With r²SCAN, we obtain for Co2MnNbSb2 [No. 122] a highest magnetic moment on any atom of 3.94 μ_B, a spontaneous magnetization of 0.45 T, a spin polarization ratio at the Fermi energy (absolute value) of 100 % and a lowest energy among non-FM spin configurations, referenced to FM of 59 meV per magnetic atom.
With r²SCAN, we obtain for NiPt [No. 10] (remark: the magnetic order is undecided) a highest magnetic moment on any atom of 1.07 μ_B, a spontaneous magnetization of 0.55 T, a spin polarization ratio at the Fermi energy (absolute value) of 49 % and a lowest energy among non-FM spin configurations, referenced to FM of 0.0 meV per magnetic atom. As measured, Ni0.5Pt0.5 (alloy, Fm-3m) has an ordered moment of 0.28 μB (for Ni, magnetic diffuse neutron scattering). As measured, NiPt (disordered, Fm-3m) has a saturation moment per atom of 0.25 μB (disordered, vibrating sample magnetometer).
With r²SCAN, we obtain for S14V7Y [No. 147] (remark: the magnetic order is undecided) a highest magnetic moment on any atom of 1.33 μ_B, a spontaneous magnetization of 0.27 T and a lowest energy among non-FM spin configurations, referenced to FM of 0.0 meV per magnetic atom.
Calculations on Mg11Zn4VS16 [I4/mmm] with r²SCAN (remark: the magnetic order is undecided) yield a highest magnetic moment on any atom of 2.38 μ_B, a spontaneous magnetization of 0.06 T, a spin polarization ratio at the Fermi energy (absolute value) of 88 % and a lowest energy among non-FM spin configurations, referenced to FM of 2 meV per magnetic atom.
Calculations on CoNNi7Se15 [No. 8] with r²SCAN yield a highest magnetic moment on any atom of 1.28 μ_B, a spontaneous magnetization of 0.00 T and a spin polarization ratio at the Fermi energy (absolute value) of 0.00 %.
Calculations on Ca2Y4NiGaGe4 [P21/m] with r²SCAN yield a highest magnetic moment on any atom of 0.09 μ_B, a spontaneous magnetization of 0.04 T and a spin polarization ratio at the Fermi energy (absolute value) of 50 %.
Calculations on Ce2Cu3N6O6Sr10 [No. 12] with r²SCAN (remark: the magnetic order is undecided) yield a highest magnetic moment on any atom of 0.44 μ_B, a spontaneous magnetization of 0.02 T, a spin polarization ratio at the Fermi energy (absolute value) of 96 % and a lowest energy among non-FM spin configurations, referenced to FM of 0.0 meV per magnetic atom.
Calculations on AlMg6O8 [No. 225] with r²SCAN (remark: the magnetic order is undecided) yield a highest magnetic moment on any atom of 0.13 μ_B, a spontaneous magnetization of 0.08 T, a spin polarization ratio at the Fermi energy (absolute value) of 74 % and a lowest energy among non-FM spin configurations, referenced to FM of 2 meV per magnetic atom.
With r²SCAN, we obtain for OTe2Ti2Tl [No. 123] a highest magnetic moment on any atom of 0.67 μ_B, a spontaneous magnetization of 0.00 T, a spin polarization ratio at the Fermi energy (absolute value) of 0.00 % and a lowest energy among non-FM spin configurations, referenced to FM of -61.9 meV per magnetic atom.
Calculations on O64PtSr16Te15 [No. 3] with r²SCAN (remark: the magnetic order is undecided) yield a highest magnetic moment on any atom of 0.54 μ_B and a spontaneous magnetization of 0.02 T.
Calculations on Ba2Hf2N7Pa2 [No. 115] with r2SCAN+rVV10 (remark: the magnetic order is undecided) yield a highest magnetic moment on any atom of 0.21 μ_B, a spontaneous magnetization of 0.05 T and a lowest energy among non-FM spin configurations, referenced to FM of 0.0 meV per magnetic atom.
With r2SCAN+U, we obtain for As7Ba8Cu3KO32S [No. 1] (remark: the magnetic order is undecided) a highest magnetic moment on any atom of 0.71 μ_B, a spontaneous magnetization of 0.01 T and a lowest energy among non-FM spin configurations, referenced to FM of -5.8 meV per magnetic atom.